DFT results

formula & symmetry & case & functional & remark & result & experimental value \\
\hline
N & R-3c & +3.6% shear strain between [1-100] and [11-20] & evGW0@r2SCAN & - & theoretical energy gap 14.16 eV & N2 (Pa-3): optical gap = 8.5 eV (film, 6 K, VUV absorption) \\
Mn2Co3Ga & P-3m1 & - & PBEsol+DMFT & - & largest persistent d-electron local moment in the paramagnet 3.236 μ_B; largest unscreened (instantaneous) d-shell local moment 3.457 μ_B & - \\
KRbLiHgF6 & P4_2/mmc & - & r2SCAN & - & density ρ 5.022 g/cm3; average nearest-neighbor distance ⟨dNN⟩ 2.215 Å; unit-cell parameter a 5.934 Å; c 8.377 Å & - \\
K2LiBi & Cmcm & - & HSE06 & - & mean atomic volume 37.6 A^3/atom & - \\
Ba2TaNbO6 & P4/mmm & - & SevenNet-l3i5 (machine-learned potential) & - & ΔHf -2.83 eV/atom & - \\
CdHgSTe & P3m1 & - & r2SCAN & without LO-TO splitting & ω_max(Γ) 235 cm^-1 & - \\
C8H7BrO2Ru & P-1 & - & optB88-vdW & - & theoretical Eg^dir 2.427 eV & - \\
AgCu2GaS4 & Pmn2_1 & [001] axis strained uniaxially by -1% & PBEsol+DMFT & - & largest persistent d-electron local moment in the paramagnet 0.031 μ_B; largest unscreened (instantaneous) d-shell local moment 0.464 μ_B; m*/m_band 1.015 & - \\
TiRu5Al4 & P4/mmm & under 5 GPa pressure & MS-PBEl & - & near-Fermi-level density of states (DOS, window half-width ≈ 0.2 eV) 0.713 states/eV per atom & - \\
Al5As4Bi & I-4 & - & PBEsol & - & ΔHf -0.31 eV/atom & - \\
Cu2CoAl4 & P4/mmm & - & HSE06 & - & ΔHf -0.21 eV/atom & - \\
Sr6TaSe8 & Fm-3m & - & r2SCAN & - & density ρ 4.723 g/cm3; average nearest-neighbor distance ⟨dNN⟩ 2.895 Å; unit-cell parameter a 12.35 Å; mean distance between the Se site and its first-shell neighbors 2.950 Å & - \\
Y5BSe4 & I4/m & - & WC & - & theoretical energy gap 0.00 eV & - \\
HfVO4 & P-42_1m & - & PET-OMat-S (machine-learned potential) & - & mean atomic volume 11.5 A^3/atom & - \\
Ta3Pt2Ni & P2_1/m & - & HSE06 & - & near-Fermi-level density of states (DOS, window half-width ≈ 0.4 eV) 0.435 states/eV per atom & - \\
LaAsS4 & I4_1/a & - & PBEsol & without LO-TO splitting & ω_max(Γ) 368 cm^-1 & - \\
HfNi3Si4 & Pm & -4.5% biaxial (010) strain at constant perpendicular cell length & r2SCAN & - & average nearest-neighbor distance ⟨dNN⟩ 2.272 Å; minimum first-shell distance around Ni 2.195 Å; distance from nickel to the furthest atom in its first coordination sphere 2.434 Å & - \\
NaBe4Sb3 & R-3m & - & r2SCAN & - & near-Fermi-level density of states (DOS, window half-width ≈ 0.2 eV) 0.085 states/eV per atom & - \\
CsCl-type CoSi & - & -4.5% biaxial (001) strain at constant perpendicular cell length & GW (G0W0 from PBEsol) & - & near-Fermi-level density of states (DOS, window half-width ≈ 0.2 eV) 0.633 states/eV per atom; spin polarization near EF -34.98 % & - \\
Cd2Pt6Si & C2/m & - & PBEsol & - & lowest zone-center optical phonon frequency (negative if imaginary) 49.10 cm^-1 & - \\
Ni3Cd & I4/mmm & spin-paired calculation & WC & - & near-Fermi-level density of states (DOS, window half-width ≈ 0.4 eV) 1.548 states/eV per atom & - \\
HfZr2Co9 & R-3m & biaxially strained by -1% in the (0001) plane & MACE-MPA-0 (machine-learned potential) & - & mean atomic volume 13.2 A^3/atom & - \\
InB3N4 & Imm2 & in the unit cell of GaB3N4 & r2SCAN+D3(BJ) & - & average nearest-neighbor distance ⟨dNN⟩ 1.487 Å; mean In-site bond distance (CN = 3) 1.791 Å & - \\
Ir6ZnAl5 & Cmmm & - & HSE06 & - & theoretical energy gap 0.00 eV & - \\
InAl4AsPSb3 & P1 & P1 ordering, 60% unlike pairs & PET-OMAD-S+D3(BJ) (machine-learned potential) & - & mean atomic volume 25.8 A^3/atom & - \\
Mg4Hg2STe5 & P3m1 & under 3 GPa pressure & rSCAN & - & near-Fermi-level density of states (DOS, window half-width ≈ 0.4 eV) 0.244 states/eV per atom & - \\
CoPtPd2Si5 & P3m1 & [0001] axis strained uniaxially by +3% & PET-MAD-S 1.6 (machine-learned potential) & - & mean atomic volume 15.3 A^3/atom & - \\
RbAgHgSe2 & I-4m2 & in the unit cell of RbAgHgTe2 & SCAN0 & - & theoretical Eg^dir 1.496 eV & - \\
Li2TlAsS4 & I-42m & biaxially strained by +1% in the (100) plane & r2SCAN & - & median energy of optical excitations 5.913 eV; energy relative to the unstrained structure 0.636 meV/atom; direction-averaged in-plane stress σip (positive for tension) 0.428 GPa & - \\
HfSSe & P63mc & - & SCAN+rVV10 & - & electron effective mass m* 0.56 m₀ & - \\
Sn3HfO8 & C222 & on the lattice of Sn3GeO8 & DD-RSH-CAM & - & theoretical Eg^dir 6.711 eV & - \\
LiCd2GaS4 & I-42m & - & MACE-MPA-0+D3(BJ) (machine-learned potential) & without LO-TO splitting & ω_max(Γ) 371 cm^-1 & - \\